Formula, Space group, Case, Method, Remark, Result, experiment
AlGa3P3N, #160, -, r2SCAN, without LO-TO splitting, ω_max(Γ) 594 cm^-1, -
AlKSi, #194, -, PBEsol, -, electron effective mass m* 0.34 m_0, -
HgGa4P4Se, R3m, +0.75% biaxial strain in the (0001) plane, HSE06, -, lowest zone-center optical phonon frequency (negative if imaginary) 28.22 cm^-1, -
Mg3BN3, #194, -, LDA, -, average volume per atom 12 Å3/atom, volume = 12.46 Å³/atom (diffraction)
Al2In4AsSb5, #156, "(0001)-plane biaxial strain: +2%, cell clamped out of plane", PBEsol, -, lowest zone-center optical phonon frequency (negative if imaginary) 24.51 cm^-1, -
LaSrNS, #160, in the CaLaNS lattice, WC, -, calculated electronic band gap 1.4 eV, -
Zr5NbAu2, P-4m2, -, PBEsol, -, single-crystal elastic constant C33 279.0 GPa; single-crystal elastic constant C44 53.64 GPa; Poisson's ratio ν_H in the Hill approximation 0.295; polycrystalline P-wave velocity 4.816 km/s; isotropic aggregate V_S 2.598 km/s; Debye temperature derived from elastic moduli 319.8 K, -
Ni3C, R-3c, +1% uniaxial strain along [11-20], MACE-MPA-0 (machine-learned potential), without LO-TO splitting, ω_max(Γ) 613 cm^-1, -